Calculated properties

Within hybrid DFT (HSE06), Pd9Al2Cd in P-3m1 is found to have a volume of 15.0 Å³/atom. Within DFT (LDA), ScNi in Pm-3m is found to have a volume of 14.7 Å³/atom. Experimentally, it has a volume of 15.94 Å³/atom (diffraction). K2CdSiSe4 in I-42m was studied in DFT (r2SCAN), where its volume equals 27.4 Å³/atom. Within AM05, Mo4N3 in I4/mmm is found to have a volume of 10.7 Å³/atom. HfSn3S3Se5 in P3m1 (+1% strain applied along the [11-20] axis) was studied in DFT (LDA), where its volume equals 23.5 Å³/atom. wurtzite AlAs (-2.4% strain applied along the [0001] axis) was studied in DFT (PBEsol), where its volume equals 22.6 Å³/atom. As measured, unstrained AlAs (F-43m) has a volume of 22.67 Å³/atom (diffraction). Within optB88-vdW, SrRh2SiAs in I4mm is found to have a volume of 18.9 Å³/atom. ordered ZnS0.5Te0.5 in P-4m2 (+0.8% strain applied along the [001] axis) was studied in PET-OMAD-S+D3(BJ) (machine-learned potential), where its volume equals 22.7 Å³/atom. ordered Mg0.75Zn0.25O in P-6m2 (ε_biax = -0.75% in the (0001) plane) was studied in DFT (LDA), where its volume equals 10.8 Å³/atom. PdAlTe4 in C2/m (ε_biax = -2.4% in the (001) plane) was studied in PET-OMAD-S (machine-learned potential), where its volume equals 24.4 Å³/atom. Within DFT (r2SCAN), CaNi4O8 in R-3m (-1% strain applied along the [0001] axis) is found to have a volume of 11.8 Å³/atom. 2H-VS2 was studied in DFT (LDA) (remark: doubtful), where its volume equals 15.9 Å³/atom. SnMoSe4 in Cm was studied in r2SCAN+rVV10, where its volume equals 23.3 Å³/atom. Within HSE06+D3, BeTe in P-3m1 is found to have a volume of 23.4 Å³/atom. InAl2Sn in Fm-3m was studied in MS-PBEl, where its volume equals 21.9 Å³/atom. AgCuSn2 in P4/mmm was studied in hybrid DFT (HSE06), where its volume equals 20.4 Å³/atom. Within AM05, Sc2HfNbO in P4/mmm is found to have a volume of 16.7 Å³/atom. ordered Rb0.5Cs0.5AgAuP in C2 was studied in r2SCAN+D3(BJ)-ATM, where its volume equals 31.5 Å³/atom. ordered Cs0.5Na0.5S in Imm2 was studied in GAM, where its volume equals 38.9 Å³/atom. Within PBEsol+D4, wurtzite GaP (P = 2 GPa) is found to have a volume of 19.3 Å³/atom. In experiments on GaP (F-43m) at ambient pressure, the volume is 20.24 Å³/atom (diffraction). Within hybrid DFT (HSE06), NbNiSi2 in P4/nmm is found to have a volume of 13.6 Å³/atom. Within DFT (LDA), ordered Zn0.5Hg0.5TiO3 in R3 is found to have a volume of 10.8 Å³/atom. CrB-type YGe in Cmcm (ε_biax = +0.8% in the (001) plane) was studied in hybrid DFT (HSE06), where its volume equals 22.9 Å³/atom. Within DFT (PBEsol), ordered HgS0.25Se0.5Te0.25 in Pmm2 is found to have a volume of 29.3 Å³/atom.